DFT results

MACE-MPA-0 (machine-learned potential) predicts that Si3GeSn2 (P3m1) has a formation energy per atom of 0.1 eV/atom.
PBEsol gives NaSnH (P21/m) an average volume per atom of 21 Å³ per atom.
RPA@r²SCAN gives Pb2CoNbO6 (Fm-3m) a formation energy per atom of -1.8 eV/atom.
r2SCAN predicts that MgBeZn4S6 (No. 8) has an average volume per atom of 19 Å³ per atom.
r²SCAN+rVV10 predicts that Li2TeS4 (I-42m) has a formation energy per atom of -0.5 eV/atom.
HSE06+D3 gives CH4N2O (No. 62) an average volume per atom of 8 Å³ per atom.
PET-OMat-S (machine-learned potential) gives Mg2WO5 (No. 63) an average volume per atom of 13 Å³ per atom.
PET-OMat-S (machine-learned potential) predicts that Sn6Si3C (No. 119) has a bulk elastic modulus of 54 GPa.
PBEsol gives BaMnOsO6 (No. 149) (under biaxial strain of -4.5% in the (0001) plane) (remark: doubtful) an average volume per atom of 14 Å³ per atom.
PBEsol+DMFT predicts that Cr3AlN2 (No. 194) (using the Ti3AlN2 cell parameters) has a calculated electronic band gap of 0.0 eV.
OFR2 predicts that ordered In2.5Al0.5As0.5P3.5 (No. 160) (under biaxial strain of -3% in the (0001) plane) has a density of states within about 0.4 eV of the Fermi energy of 0.181 states/eV per atom.
PET-OMat-S (machine-learned potential) predicts that Hf5W4 (No. 164) has a bulk elastic modulus of 145 GPa.
LDA gives BaTi2ZrO6 (No. 123) (remark: doubtful: it includes the strain energy of another functional's geometry) a formation energy per atom of -3.3 eV/atom.
HSE06 gives ordered YAs0.5P0.5 (No. 123) a calculated electronic band gap of 0.0 eV.
r²SCAN+D3(BJ)-ATM gives Lu6P2SbAs3 (No. 8) (remark: doubtful: it includes the strain energy of another functional's geometry) a formation energy per atom of -1.7 eV/atom.
PBEsol gives Zn2SSe (Cm) (-1% uniaxial strain along [100]) a calculated electronic band gap of 1.6 eV.
PBEsol gives MnF3 (Pm-3m) (spins ferromagnetic) an average volume per atom of 14 Å³ per atom. In experiments on MnF3 (C2/c), the volume is 12.55 Å³/atom (diffraction).
rVV10 gives C6H3I3 (No. 15) a calculated smallest direct gap of 2.177 eV.
r2SCAN predicts that ScAuCd (No. 123) has a density of states within about 0.2 eV of the Fermi energy of 0.454 states/eV per atom.
rSCAN gives Pb2HfNbO6 (No. 225) a density of states within about 0.2 eV of the Fermi energy of 0.431 states/eV per atom.
PBEsol gives Au2SiSe3 (No. 36) (remark: doubtful) an average high-frequency dielectric constant of 8.292 and a directionally averaged long-wavelength refractive index of 2.880.
PBEsol predicts that ordered Ba0.5Sr0.5RhO3 (No. 156) (under biaxial strain of +3.6% in the (0001) plane) has an average volume per atom of 15 Å³ per atom.
HSE06 gives Ag2SnSe2Te (No. 36) (P = 0.5 GPa) a calculated electronic band gap of 0.9 eV.
PET-OMat-S (machine-learned potential) predicts that ScHfTaO6 (No. 163) (under biaxial strain of -2.25% in the (0001) plane) has a strain energy per atom of 15.01 meV atom⁻¹ and a mean in-plane stress σ_∥ (positive = tensile) of -8.754 GPa.
PBEsol gives ZrMo6P4 (No. 187) a density of states within about 0.4 eV of the Fermi energy of 0.688 states/eV per atom.
PET-OMat-S (machine-learned potential) gives V6MoFe (No. 123) (under biaxial strain of +1.6% in the (001) plane) a strain energy per atom of 6.797 meV atom⁻¹ and a mean in-plane stress σ_∥ (positive = tensile) of 5.060 GPa.
r2SCAN predicts that davemaoite (CaSiO3) (No. 221) (-2.25% biaxial (001) strain at constant perpendicular cell length) has a m_h* (harmonic average over directions) of 0.878 m₀, a strain energy per atom of 18.33 meV atom⁻¹ and a mean in-plane stress σ_∥ (positive = tensile) of -14.44 GPa.
MACE-MPA-0 (machine-learned potential) predicts that ScTiP2 (No. 166) has a bulk elastic modulus of 122 GPa.
vdW-DF3-opt1 gives MgZrN2 (No. 156) an average volume per atom of 13 Å³ per atom.
TASK gives In7N3Sb2As2 (No. 1) a reflectance at 589 nm of 34.58 %, a real part of the complex refractive index at 589 nm of 3.586, an extinction coefficient k at 589 nm of 0.946, a real part of the complex refractive index at 193 nm of 1.661 and an extinction coefficient k at 193 nm of 2.005.
HSE12s predicts that an ultrathin sheet of ordered MoSSe0.5Te0.5 (under an in-plane biaxial strain of +1.6%) has a calculated smallest direct gap of 1.600 eV.
HSE06 predicts that PtSn4 (No. 68) has a calculated electronic band gap of 0.0 eV. In experiments on PtSn4 (Ccce), the band gap is 0 eV (orthorhombic PtSn4 type, metallic, no gap).